Simulation summary

Task: estimate the rev-vdW-DF2 result for ordered Sc₂Se₀.₅Te₂.₅ in Cm (at 4 gigapascals).
Answer: mean density of states in a window of roughly ±0.2 eV centred on EF 0.089 states/eV per atom

Task: estimate the PBEsol result for γ-stannous fluoride in P4₁2₁2.
Answer: calculated Eg (direct) 3.662 eV

Q: What does PBEsol give for RuBiO₃ in R3m?
A: The magnetization M is 0.06 Bohr magnetons per atom.

In experiments on In0.5Ga0.5N (alloy, wurtzite, P63mc), the band gap is 1.75 eV (film, 295 K, optical absorption).
Task: estimate the PBE result for InGaN2 in P3m1.
Answer: calculated Eg (direct) 0.205 eV

Q: What does LDA give for Ba2ZrTiO6 in Fm-3m (-1.5% uniaxial strain along [110], other dimensions held)?
A: The average nearest-neighbour interatomic distance is 2.137 Å, the shortest O nearest-neighbour distance is 1.947 Å and the distance from oxygen to the furthest atom in its first coordination sphere is 2.081 Å.

Measurements on KO3Cl (P21/m) find a formation enthalpy of -397.7 kJ/mol (298.15 K, National Bureau of Standards evaluation of thermochemical measurements).
Task: estimate the PBEsol+D3(BJ) result for monoclinic KO₃Cl (remark: doubtful: it includes the strain energy of another functional's geometry).
Answer: E_form -0.89 eV atom⁻¹

Q: What does MACE-MPA-0 (machine-learned potential) give for ordered NiGe₀.₅Si₀.₅ in P2₁/m (-1% isotropic strain within the (001) plane)?
A: The strain energy per atom is 1.748 meV per atom and the average in-plane stress (tensile positive) is -2.191 GPa.

Q: What does revPBE give for V2TaMoP4 in P-6m2 (-3% biaxial strain in the (0001) plane)?
A: The calculated band gap Eg is 0.00 eV.

Q: What does WC give for GaAl3N4 in Pm (Pm order with 33% unlike pairs) (remark: doubtful: it includes the strain energy of another functional's geometry)?
A: The E_form is -1.22 eV atom⁻¹.

Q: What does PBEsol give for NiPtMnGe in F4̄3m?
A: The calculated band gap Eg is 0.00 eV.

Q: What does MACE-MPA-0 (machine-learned potential) give for HfZr₂SiO₈ in Cmm2?
A: The atomic volume is 11.7 A^3/atom.

Task: estimate the PBE+D3(BJ) result for VBiSe₄ in P6̄m2 (sheared by +1.5% between the [112̄0] and [0001] axes).
Answer: average nearest-neighbour interatomic distance 2.712 Å, shortest Bi nearest-neighbour distance 2.883 Å and distance from bismuth to the furthest atom in its first coordination sphere 2.883 Å

Task: estimate the PBE result for Ti₂ZrHfO₈ in Pm (under biaxial strain of +1.6% in the (001) plane, other dimensions fixed).
Answer: electron effective mass m* 1.09 m_0

Q: What does rigid-ion Morse (force field) give for rhombohedral BTO (+2% axial strain in the [0001] direction) (remark: doubtful)?
A: The strain energy per atom is 4.828 meV per atom and the uniaxial stress (tension positive) is 5.994 GPa.

Task: estimate the PBEsol result for InTi in Pm3̄m (at the lattice parameters of HfIn) (remark: doubtful).
Answer: average band velocity magnitude at EF 2.329 10⁵ m/s

Task: estimate the LAK result for Ge₇Se₆Te in C2/m (at 1.5 gigapascals).
Answer: atomic volume 24.6 A^3/atom

Q: What does PBEsol give for ordered CdS₀.₆Se₀.₄ in R3m?
A: The E_form is -0.59 eV atom⁻¹.

Q: What does r2SCAN+rVV10 give for Ni₂Co₃Si₁₀ in C2/m?
A: The mean density of states in a window of roughly ±0.4 eV centred on EF is 0.205 states/eV per atom.

Q: What does r2SCAN+rVV10 give for CdGeO2 in P4/nmm (on the lattice of CdSnO2) (remark: doubtful)?
A: The hole effective mass mh* harmonically averaged over directions is 1.869 m_0.

Task: estimate the r2SCAN result for HfZr4VN6 in Pm.
Answer: magnetization M 0.01 Bohr magnetons per atom

Q: What does PBE give for scandium niobate in P4̄m2 (at the lattice parameters of AlNbO₄)?
A: The hole effective mass mh* harmonically averaged over directions is 1.176 m_0.

Q: What does PBEsol give for Ru₂Pt₂GeSi₃ in Pm?
A: The atomic volume is 14.3 A^3/atom.

Q: What does BLYP give for ThP₂ in P4/nmm (at the lattice parameters of ThAs₂)?
A: The mean density of states in a window of roughly ±0.2 eV centred on EF is 0.409 states/eV per atom.

Q: What does MEAM (force field) give for CSi₃ in P4̄m2 (sheared by +2.25% between the [100] and [001] axes)?
A: The strain energy per atom is 2.068 meV per atom and the τ is 1.931 GPa.

Q: What does PBEsol give for bismuth nickelate in R3c (+0.5% isotropic strain within the (0001) plane)?
A: The strain component in the direction normal to (0001) is -0.576 %.

Q: What does PBEsol give for a two-dimensional structure of ordered Bi₂S₁.₅Te₁.₅ (uniaxial strain of +3% in the sheet plane, transverse to the shortest primitive vector, no Poisson relaxation)?
A: The average nearest-neighbour interatomic distance is 2.904 Å, the height difference Δz between the highest and lowest atoms is 7.130 Å, the shortest S nearest-neighbour distance is 2.741 Å and the distance from sulfur to the furthest atom in its first coordination sphere is 3.218 Å.

Q: What does PBE give for AlInSc₂O₆ in R3?
A: The B0 is 174 GPa.

Q: What does PBEsol give for Al₂NiTa in I4/mmm?
A: The E_form is -0.06 eV atom⁻¹.

Q: What does SevenNet-l3i5 (machine-learned potential) give for Hf₂CaBaO₆ in Pm?
A: The lowest zone-center optical phonon frequency (negative if imaginary) is 55.05 cm^-1.

Task: estimate the PBE+D3(BJ) result for spinel cadmium aluminate in Fd3̄m (remark: doubtful).
Answer: hole effective mass mh* harmonically averaged over directions 0.727 m_0

Task: estimate the PBE+D3(BJ) result for HfSnS2Se2 in P3m1.
Answer: theoretical density 6.115 g/cc, average nearest-neighbour interatomic distance 2.608 Å, lattice parameter a 3.701 Å, lattice parameter c 11.89 Å and average Hf-site bond length (6 nearest neighbors) 2.611 Å

Q: What does PBEsol give for AgLi in Pm3̄m (at the lattice parameters of MgAg)?
A: The mean density of states in a window of roughly ±0.2 eV centred on EF is 0.294 states/eV per atom and the average band velocity magnitude at EF is 10.10 10⁵ m/s.